DFT results

crystal & space group & case & experiment & method & remark & result \\
\hline
HfTiSe2Te2 & P3m1 & As substituting for Se (next to 3 Hf), 25% As & - & PBE+D3(BJ) & - & density of states within about 0.4 eV of the Fermi energy 0.410 states/eV per atom \\
NbCoO$_{4}$ & C2/m, No. 12 & (100) facet, 11.5 Å thick film & - & GGA-PBEsol & - & mean nearest-neighbour (NN) spacing 1.868 Å; vertical distance between the film's topmost and bottommost nuclei 10.24 Å; smallest interatomic separation 1.788 Å \\
SrBaSi$_{4}$ & I-4m2, No. 119 & (100) facet, 6.7 Å thick film & - & vdW-DF-cx & - & E$_{vac}$ − E$_{F}$ 2.83 eV \\
GaIn$_{5}$Te$_{2}$Se$_{4}$ & Cm, No. 8 & two-dimensional structure, 1 monolayer & - & PET-OMat-S+D3(BJ) (machine-learned potential) & - & cleavage energy 0.31 J/m² \\
Cu$_{3}$Ni$_{2}$ & R-3m, No. 166 & (10-11) facet, 4.3 Å thick film & - & GGA-PBE & - & E$_{vac}$ − E$_{F}$ 4.78 eV \\
ε-tantalum nitride & P-62m, No. 189 & (10-10) facet, 16.5 Å thick film & - & PET-OMat-S (machine-learned potential) & - & surface energy γ 2.12 J/m² \\
Sn$_{2}$GeSiO$_{8}$ & Pmmm, No. 47 & - & - & GGA-PBEsol & - & mean atomic volume 10.5 Å³/atom \\
AgCoSb$_{2}$ & P-3m1, No. 164 & - & - & SevenNet-0 (machine-learned potential) & - & mean atomic volume 20.8 Å³/atom \\
ZnCr2Se4 & Fd-3m & neutral Se vacancy, 28-atom cell, from the pure elements & - & r²SCAN & - & defect formation enthalpy ΔH$_{f}$ 3.15 eV \\
rock-salt TiN & Fm-3m & (110) surface, 10.4 Å film & - & PET-MAD-S 1.6 (machine-learned potential) & - & surface energy γ 3.06 J/m² \\
Ru$_{6}$NbTa & P4/mmm, No. 123 & Ir replacing Ru (Ir$_{Ru}$) (next to 8 Ru and 4 Ta), 1-in-24 replacement & - & GGA-PBEsol & - & density of states within about 0.4 eV of the Fermi energy 1.084 states/eV per atom \\
In$_{4}$Au & Ccce, No. 68 & - & - & PET-OMat-S (machine-learned potential) & - & modulus of rigidity (Hill average) 6.68 GPa; VRH-averaged elastic modulus E 19.05 GPa; VRH Poisson's ratio 0.426; longitudinal sound velocity v$_{l}$ (polycrystalline) 2.487 km s⁻¹; transverse wave speed c$_{T}$ in a polycrystalline solid 0.894 km s⁻¹; elastic Debye temperature θ$_{D}$ 102.0 K \\
Al$_{2}$RhRu & P4/mmm, No. 123 & (110) facet, 8.4 Å thick film & - & GGA-PBEsol & - & E$_{vac}$ − E$_{F}$ 4.80 eV \\
tetradymite-type Bi$_{2}$Te$_{2}$Se & - & two-dimensional structure, 2-layer stack & - & r2SCAN+D3(BJ) & - & cleavage energy 0.31 J/m² \\
Hf3CN2 & P2/m & S substituting for N (site 1 of 3), 1 in 8 & - & GGA-PBE & - & density of states within about 0.4 eV of the Fermi energy 0.265 states/eV per atom \\
RbKTiCl6 & F-43m & V substituting for Ti, 1 in 4 & - & r²SCAN & doubtful & calculated largest spacing between adjacent energy levels near the Fermi level 1.337 eV \\
NbSSe & R3m, No. 160 & two-dimensional structure, 4-layer stack & - & GGA-PBE & - & calculated band gap 0.00 eV \\
PdPtGe$_{2}$ & Pmn2$_{1}$, No. 31 & (100) facet, 5.5 Å thick film & - & MACE-MPA-0 (machine-learned potential) & - & surface energy γ 1.07 J/m² \\
GaAuSc & P6$_{3}$mc, No. 186 & - & - & PET-OMat-S (machine-learned potential) & - & heat of formation -0.74 eV atom⁻¹ \\
WMoS2Se2 & Pm & sheet, 2 layers & - & r2SCAN+D3(BJ) & - & cleavage energy 0.50 J/m² \\
Cd3SSe2 & Imm2 & (100) surface, 6.5 Å film & - & r²SCAN & - & mean nearest-neighbour (NN) spacing 2.540 Å; vertical distance between the film's topmost and bottommost nuclei 4.663 Å; smallest interatomic separation 2.472 Å \\
AlIn$_{2}$N$_{2}$As & Cm, No. 8 & - & - & r²SCAN & - & density 5.675 g/cm3; mean nearest-neighbour (NN) spacing 2.096 Å; lattice constant a 13.29 Å; b-axis length 3.724 Å; unit cell dimension c 8.830 Å; lattice angle β of the conventional cell 105.7 degrees \\
SnGe$_{3}$Si$_{2}$N$_{8}$ & Pm, No. 6 & Sb replacing Si (Sb$_{Si}$) (site 1 of 2), 1-in-4 replacement & - & GGA-PBEsol & - & lattice constant a 8.012 Å; b-axis length 3.155 Å; unit cell dimension c 8.218 Å; avg. dopant–NN distance (4 neighbors) 2.041 Å; relative change in mean atomic volume 3.861 % \\
NiCoFe & I4mm, No. 107 & - & NiCoFe (alloy, Fm-3m): Young's modulus 174 GPa (isotropic average from single-crystal sound velocities); NiCoFe (Fm-3m): shear modulus 60 GPa (polycrystal) & SevenNet-0 (machine-learned potential) & doubtful: it relaxed to a cell whose proportions differ from the given one's by over 8% & modulus of rigidity (Hill average) 43.09 GPa; VRH-averaged elastic modulus E 103.2 GPa; C$_{11}$ 116.7 GPa; C$_{12}$ -4.56 GPa; C$_{13}$ 50.80 GPa; C$_{33}$ 97.35 GPa \\
SnGe$_{4}$Se$_{2}$Te$_{3}$ & Cm, No. 8 & (010) facet, 4.1 Å thick film & - & HSE06@PBE & - & E$_{vac}$ − E$_{CBM}$ 3.74 eV \\
MoTaN$_{2}$ & P-3m1, No. 164 & - & - & PET-OMAD-S (machine-learned potential) & - & B$_{0}$ 336 GPa \\
monoclinic zirconia & P2$_{1}$/c, No. 14 & - & a = 5.145, b = 5.208 Å (monoclinic (baddeleyite), on the paper's own axes), density 5.68 g/cm³ (α) & GGA-PBE & - & lattice constant a 5.185 Å; b-axis length 5.239 Å; unit cell dimension c 5.373 Å; density 5.688 g/cm3; mean nearest-neighbour (NN) spacing 2.093 Å; lattice angle β of the conventional cell 99.65 degrees \\
Ga5AlP3As3 & Pm & neutral As interstitial, 24-atom cell, from the pure elements & - & r²SCAN & - & defect formation enthalpy ΔH$_{f}$ 3.93 eV \\
Ru2FeSn & Fm-3m & (110) surface, 4.3 Å film & - & GGA-PBE & - & net spin moment 0.75 μB per atom \\
CoB & Pnma & (010) surface, 9.1 Å film & - & WC & - & E$_{vac}$ − E$_{F}$ 5.18 eV \\
MgTe (magnesium telluride) & - & (11-20) surface slab, about 9 Å thick, with selenium in place of the outermost tellurium & - & PW91 & - & VBM depth below vacuum 6.03 eV \\
HfZr2NbN4 & P-6m2 & - & - & GGA-PBEsol & - & density of states within about 0.4 eV of the Fermi energy 0.325 states/eV per atom \\